DFT results

| compound | space group | case | method | remark | result | measured |
|---|---|---|---|---|---|---|
| MgCd2Te3 | P63mc | - | PET-OMAD-S+D3(BJ) (machine-learned potential) | - | elastic stiffness coefficient c$_{44}$ 9.40 GPa; ν$_{VRH}$ 0.380; v$_L$ (polycrystal) 3.265 km/s; transverse acoustic velocity v$_T$ in polycrystalline form 1.438 km/s; θ$_D$ from the mean sound velocity 151.1 K | - |
| wurtzite GaN | P63mc | - | DFT-PBE | - | elastic stiffness coefficient c$_{44}$ 84.77 GPa; ν$_{VRH}$ 0.273; empirically predicted hardness H$_V$ 14.86 GPa; v$_L$ (polycrystal) 7.418 km/s; transverse acoustic velocity v$_T$ in polycrystalline form 4.149 km/s; θ$_D$ from the mean sound velocity 597.9 K | C44 = 105 GPa (wurtzite, single crystal, bulk), Poisson's ratio = 0.18 (single crystal, 298 K), Vickers hardness = 12 GPa, longitudinal speed of sound = 8 km/s (wurtzite), transverse speed of sound = 4.444 km/s (single crystal, average of measured single-crystal elastic constants), Debye temperature = 600 K (298 K) |
| NiCu5Al2 | R-3m | - | PET-OMat-S (machine-learned potential) | - | elastic stiffness coefficient c$_{44}$ 36.56 GPa; ν$_{VRH}$ 0.392; v$_L$ (polycrystal) 5.032 km/s; transverse acoustic velocity v$_T$ in polycrystalline form 2.120 km/s; θ$_D$ from the mean sound velocity 310.0 K | - |
| Hf4CdAlC2 | P-6m2 | - | MACE-MPA-0 (machine-learned potential) | - | elastic stiffness coefficient c$_{44}$ 66.20 GPa | - |
| β-Sn3N4 | P63/m | - | DFT-PBE | doubtful | elastic stiffness coefficient c$_{44}$ 33.38 GPa; ν$_{VRH}$ 0.355; empirically predicted hardness H$_V$ 5.201 GPa; v$_L$ (polycrystal) 5.187 km/s; transverse acoustic velocity v$_T$ in polycrystalline form 2.459 km/s; θ$_D$ from the mean sound velocity 319.3 K | Sn3N4 (Fd-3m): Vickers hardness = 11 GPa (load 1 N) |
| t-tellurium | - | - | DFT-PBE | doubtful | elastic stiffness coefficient c$_{44}$ 33.43 GPa; ν$_{VRH}$ 0.212; v$_L$ (polycrystal) 2.744 km/s; transverse acoustic velocity v$_T$ in polycrystalline form 1.659 km/s; θ$_D$ from the mean sound velocity 167.8 K | C44 = 31.8 GPa (single crystal), Poisson's ratio = 0.33 (hexagonal), longitudinal speed of sound = 2610 m/s, or 2.61 km/s, transverse speed of sound = 1.41 km/s (polycrystal, 98% dense, ultrasonic pulse-echo), Debye temperature = 152 K (calorimetric) |
| fluorite-type PtGa2 | Fm-3m | on the lattice of PtAl2 | DFT-r2SCAN | - | elastic stiffness coefficient c$_{44}$ 29.28 GPa | - |
| In$_2$GaAlO$_4$ | P$\bar{3}$m1 | - | DFT-PBEsol | doubtful: the k-mesh, or the interpolation on it, may be too coarse | elastic stiffness coefficient c$_{44}$ 51.39 GPa; ν$_{VRH}$ 0.265; v$_L$ (polycrystal) 6.342 km/s; transverse acoustic velocity v$_T$ in polycrystalline form 3.587 km/s; θ$_D$ from the mean sound velocity 515.9 K | - |
| Ta$_5$Nb$_3$C$_8$ | R$\bar{3}$m | - | MACE-MPA-0 (machine-learned potential) | - | elastic stiffness coefficient c$_{44}$ 232.0 GPa | - |
| NiZnSn$_2$ | P$\bar{3}$m1 | - | SevenNet-l3i5 (machine-learned potential) | - | elastic stiffness coefficient c$_{44}$ 22.23 GPa; ν$_{VRH}$ 0.348; v$_L$ (polycrystal) 3.530 km/s; transverse acoustic velocity v$_T$ in polycrystalline form 1.706 km/s; θ$_D$ from the mean sound velocity 210.3 K | - |
| Pr$_2$PdO$_4$ | I4/mmm | - | CHGNet 0.3.0 (machine-learned potential) | - | elastic stiffness coefficient c$_{44}$ 10.06 GPa; ν$_{VRH}$ 0.406; v$_L$ (polycrystal) 4.579 km/s; transverse acoustic velocity v$_T$ in polycrystalline form 1.819 km/s; θ$_D$ from the mean sound velocity 249.5 K | - |
| ZrNb$_4$CrN$_6$ | P3m1 | - | PET-OMat-S (machine-learned potential) | - | elastic stiffness coefficient c$_{44}$ 124.6 GPa | - |